We ran SevenNet-l3i5 (machine-learned potential) on cubic KCdF3 [Pm-3m] and found that its average volume per atom is 17.9 A^3/atom. Experiment gives KCdF3 (Pnma) a volume of 16.13 Å³/atom (diffraction).